Task: estimate the DFT-PBE result for Fe2CoNi (space group Pmm2) (shear strain of +3.6% between the [001] and [010] directions).
Answer: net magnetic moment μ 1.74 μB/atom

Q: What does DFT-PBE give for Co4Ni3Cu (space group Pmmm) (at 4 GPa)?
A: The net magnetic moment μ is 1.10 μB/atom.

Q: What does DFT-r2SCAN give for La2MnFeO6 (space group P4/mmm) (pressurized to 5 GPa) (remark: doubtful)?
A: The net magnetic moment μ is 0.70 μB/atom.

Task: estimate the DFT-PBE result for Re2S3Te (space group P3m1).
Answer: net magnetic moment μ 0.07 μB/atom

Task: estimate the WC result for EuFe2PAs (space group I4mm).
Answer: net magnetic moment μ 1.36 μB/atom

Q: What does DFT-PBEsol give for Ir3Co7 (space group P3m1)?
A: The net magnetic moment μ is 1.13 μB/atom.

Q: What does DFT-PBE give for CoPd (space group R-3m) (uniaxially strained by +2.25% along [0001])?
A: The net magnetic moment μ is 1.08 μB/atom.
In experiments on unstrained CoPd (alloy, Fm-3m), the saturation moment per atom is 1.165 μB (magnetic induction).

Task: estimate the SCAN result for ZrMn6Al3As3 (space group P-6m2) (biaxial ε∥ = +1.5%, (0001) plane).
Answer: net magnetic moment μ 1.04 μB/atom

Q: What does DFT-r2SCAN give for La2LuCr3O9 (space group P63cm)?
A: The net magnetic moment μ is 0.00 μB/atom.

Task: estimate the DFT-r2SCAN result for alpha-MnTe (space group P63/mmc) (-4.5% uniaxial strain along [0001], other dimensions held).
Answer: net magnetic moment μ 0.00 μB/atom

Q: What does DFT-PBEsol give for Sr2VReS6 (space group Fm-3m)?
A: The net magnetic moment μ is 0.01 μB/atom.

Task: estimate the revPBE result for Ni (space group Im-3m).
Answer: net magnetic moment μ 0.53 μB/atom
In experiments on Ni (bcc, Im-3m), the saturation moment per atom is 0.52 μB (film, grown on GaAs(100), thickness up to 3.5 nm).

Task: estimate the DFT (LDA) result for NaMnAs (space group P4/nmm) (biaxial ε∥ = +2.4%, (110) plane).
Answer: net magnetic moment μ 0.00 μB/atom

Task: estimate the DFT-PBEsol result for FeCo3PtNi3 (space group Pmm2) (uniaxially strained by +2.4% along [010]).
Answer: net magnetic moment μ 1.26 μB/atom

Q: What does DFT-PBEsol give for TiNbO4 (space group I-4m2) (biaxial ε∥ = -1.2%, (001) plane)?
A: The net magnetic moment μ is 0.10 μB/atom.

Task: estimate the RPBE result for FeNiBAs (space group Pm) (pressurized to 6 GPa).
Answer: net magnetic moment μ 0.17 μB/atom